Compound, Space group, System, Functional, Remark, Result, lab value
GaBPSb, Cm, -, r²SCAN, -, a 19.50 Å; cell length b 3.763 Å; c-axis length 6.608 Å, -
Pt₅Se₆Te₄, P3̄m1, "Ga_{Pt} (next to 3 Se and 3 Te), 1 in 20", r2SCAN+D3(BJ), -, a 3.865 Å; c-axis length 25.78 Å; average distance from the dopant site to its 6 nearest neighbors 2.684 Å; relative change in volume per atom 0.086 %, -
ZnS (zinc sulfide), P3m1, -, r²SCAN, -, a 3.808 Å; c-axis length 24.93 Å, -
In2S3, R-3c, -, r²SCAN, -, a 6.603 Å; c-axis length 17.73 Å, "a = 6.561, c = 17.57 Å (diffraction)"
BaSr2S3, Immm, -, r²SCAN, -, a 4.355 Å; cell length b 6.194 Å; c-axis length 13.11 Å, -
W₄TaGe₂Si₈, I4/mmm, "Al_{Si} (site 2 of 4), 12.5% Al", r²SCAN, -, a 3.240 Å; c-axis length 40.24 Å; average distance from the dopant site to its 10 nearest neighbors 2.676 Å; relative change in volume per atom 1.128 %, -
stannite CZTS, -, "Ru_{Cu}, 1 in 8", r²SCAN, -, a 5.418 Å; c-axis length 10.91 Å; average distance from the dopant site to its 4 nearest neighbors 2.364 Å; relative change in volume per atom 1.052 %, -
V7Zn, R-3m, -, r²SCAN, -, a 8.540 Å; c-axis length 10.11 Å, -
RhPt2Zn, Cmmm, -, r²SCAN, -, a 5.516 Å; cell length b 7.593 Å; c-axis length 2.741 Å, -
BaPtBi3, P1, -, r²SCAN, -, a 6.631 Å; cell length b 6.640 Å; c-axis length 7.133 Å, -
Sn₂Co₃Ti₂, R3m, "Ni_{Co} (site 3 of 3), 1 in 12", PBEsol, -, a 4.198 Å; c-axis length 20.36 Å; average distance from the dopant site to its 14 nearest neighbors 2.747 Å; relative change in volume per atom 0.262 %, -
Al₃In₂N₅, I4̄m2, "P_{N} (site 3 of 3), 1 in 25", r²SCAN, -, a 3.281 Å; c-axis length 23.39 Å; average distance from the dopant site to its 4 nearest neighbors 2.322 Å; relative change in volume per atom 2.455 %, -
SrCa2LaIr, P4/mmm, "Sc substituting for Sr, 25% Sc", r²SCAN, -, a 5.736 Å; c-axis length 5.492 Å; average distance from the dopant site to its 12 nearest neighbors 3.872 Å; relative change in volume per atom -2.549 %, -
GaFeGe, Fddd, "Al_{Ge}, 1 in 12", PBEsol, -, a 4.747 Å; cell length b 8.522 Å; c-axis length 16.34 Å; average distance from the dopant site to its 15 nearest neighbors 2.863 Å; relative change in volume per atom -0.017 %, -
Ga4Al3As6Sb, R3m, "Ge substituting for Ga (site 1 of 4), 1 in 12", r²SCAN, -, a 4.068 Å; c-axis length 69.76 Å; average distance from the dopant site to its 4 nearest neighbors 2.546 Å; relative change in volume per atom 0.608 %, -
AlMnLa₃S₇, P6₃, "Y_{La}, 1 in 6", HSE06, not the ground state, a 10.12 Å; c-axis length 6.152 Å; average distance from the dopant site to its 11 nearest neighbors 3.151 Å; relative change in volume per atom -1.512 %, -